{"compound": "Cd5Se2Te3", "space_group": "Imm2, no. 44", "system": "neutral tellurium vacancy (V(Te)) (site 2 of 2), supercell size: 30 atoms", "method": "HSE", "theoretical maximum bandgap in the neighbourhood of the Fermi energy [eV]": 1.645, "theoretical electronic gap between occupied and empty levels [eV]": 1.645, "measured": "undoped CdSe0.4Te0.6 (alloy): band gap 1.32 eV (minimum of gap versus composition)"}
{"compound": "Ba2WO5", "space_group": "Pnma, no. 62", "system": "titanium substitutional on tungsten (Ti(W)), substituted fraction x = 1/4", "method": "M05-2X", "remark": "doubtful", "theoretical maximum bandgap in the neighbourhood of the Fermi energy [eV]": 5.237, "measured": "undoped Ba2WO5 (Pnma): band gap 3.9 eV (powder, UV-vis diffuse reflectance)"}
{"compound": "Fr2PdSe2", "space_group": "Immm, no. 71", "system": "neutral selenium interstitial (Se(i)), supercell size: 40 atoms", "method": "HISS", "theoretical maximum bandgap in the neighbourhood of the Fermi energy [eV]": 2.076, "theoretical electronic gap between occupied and empty levels [eV]": 2.076}
{"compound": "HfO2", "space_group": "Pca21", "system": "Si substituting for O (3-fold site), 1 in 16", "method": "GW (G0W0 from r²SCAN)", "theoretical maximum bandgap in the neighbourhood of the Fermi energy [eV]": 3.036, "theoretical electronic gap between occupied and empty levels [eV]": 3.036, "measured": "undoped HfO2 (P21/c): band gap 5.9 eV"}
{"compound": "BiSF", "space_group": "P6_3mc, no. 186", "system": "neutral sulfur interstitial (S(i)), supercell size: 24 atoms", "method": "HSE", "remark": "doubtful: the cells may differ in a second way, such as a distortion that only some of them made, so their differences needn't come from the stated change", "theoretical maximum bandgap in the neighbourhood of the Fermi energy [eV]": 2.054, "theoretical electronic gap between occupied and empty levels [eV]": 2.054}
{"compound": "α-silver aluminate", "system": "gallium substitutional on aluminum (Ga(Al)), substituted fraction x = 1/7", "method": "HSE", "theoretical maximum bandgap in the neighbourhood of the Fermi energy [eV]": 2.707, "theoretical electronic gap between occupied and empty levels [eV]": 2.707, "measured": "undoped AgAlO2 (3-layer polytype, R-3m): band gap 3.2 eV (powder, diffuse reflectance)"}
{"compound": "Cs2ScCoBr6", "space_group": "P-3m1, no. 164", "system": "neutral cesium vacancy (V(Cs)), supercell size: 30 atoms", "method": "r²SCAN", "theoretical maximum bandgap in the neighbourhood of the Fermi energy [eV]": 1.304, "theoretical electronic gap between occupied and empty levels [eV]": 0.000}
{"compound": "orthorhombic perovskite calcium hafnate", "system": "fluorine substitutional on oxygen (F(O)) (next to 2 Ca and 2 Hf), substituted fraction x = 1/24", "method": "AM05", "theoretical maximum bandgap in the neighbourhood of the Fermi energy [eV]": 4.583, "theoretical electronic gap between occupied and empty levels [eV]": 0.000}